First-principles data

Ti3NbSi2 (Cmmm) / HSE06 / calculated E_g: 0.00 eV
VTaCB (P6̄m2) / RPA@r2SCAN / formation energy from the elements: -0.17 eV atom⁻¹
Ti3MoCN3 (Pmm2) / LDA (remark: doubtful: it includes the strain energy of another functional's geometry) / formation energy from the elements: -1.74 eV atom⁻¹
ThGeSe (I4/mmm) / rMS-RPBEl / calculated E_g: 0.00 eV
Sr2YAgS4 (P2/m) / HSE06 / calculated minimum direct band gap: 2.464 eV / hole eff. mass (directional harmonic avg.): 0.579 m_0
modderite (CoAs) / optB88-vdW / atomic volume: 13.7 Å³ per atom [lab value: volume 13.52 Å³/atom (diffraction)]
Cd₃Sc₃As₃Se₂S (Cm) / r2SCAN (remark: doubtful) / hole eff. mass (directional harmonic avg.): 1.729 m_0
GaAl₃PAs₃ (Cm) / rSCAN / calculated E_g: 1.76 eV
OsSbS (P2₁/c) / PBEsol / Debye temperature Θ_D from the average sound velocity: 398.7 K
Zr₃PtPd₂Al₃ (P6̄2m) / PBEsol / formation energy from the elements: -0.86 eV atom⁻¹
HfTiZrNi₄Sb₄ (I4̄) / r2SCAN+rVV10 / atomic volume: 19.2 Å³ per atom
cubic perovskite KZnF₃ / AFQMC / cohesive energy per atom: 3.807 eV atom⁻¹
Ga₂Al₂AsSb₃ (P3m1) / LDA (remark: without LO-TO splitting) / ω_max(Γ): 336 1/cm
MgY₂O₄ (Cmcm) / PBEsol+U / hole eff. mass (directional harmonic avg.): 1.095 m_0
KAgH₃ (I4/mmm) / BEEF-vdW / lowest zone-center optical phonon frequency (negative if imaginary): 62.53 1/cm
Co₂Fe (C2/c), -1.2% uniaxial strain parallel to [010] / SevenNet-0 (machine-learned potential) / energy relative to the unstrained structure: 0.586 meV atom⁻¹ / uniaxial normal stress (compression negative): -1.421 GPa
Ba₂Sr₂SSe₃ (Pmmm) / WC / hole eff. mass (directional harmonic avg.): 0.439 m_0 / highest zone-center phonon frequency of the computed cell: 213.4 1/cm
Nb₄N₃ (Cmmm) / PBEsol / atomic volume: 11.7 Å³ per atom
NaYO₂ (P6₃/mmc) / PBEsol / static dielectric constant: 14.9
Li₆PO₅I (F4̄3m) / PBEsol / static dielectric constant: 7.8
CaWO4 (I41/a) / r2SCAN / calculated E_g: 4.60 eV
tetragonal rutile SnO₂, under biaxial strain of -2% in the (110) plane / r2SCAN (remark: without LO-TO splitting) / ω_max(Γ): 813 1/cm [lab value: unstrained SnO2 (P42/mnm): highest zone-centre phonon 781 cm⁻¹ (Raman)]
LaLiBi₂ (P4/nmm) / HSE06 (remark: doubtful) / D(E) averaged from about 0.2 eV below to about 0.2 eV above E_F: 0.223 states/eV per atom
TiW₃B₄ (Pmm2) / PBEsol / formation energy from the elements: -0.64 eV atom⁻¹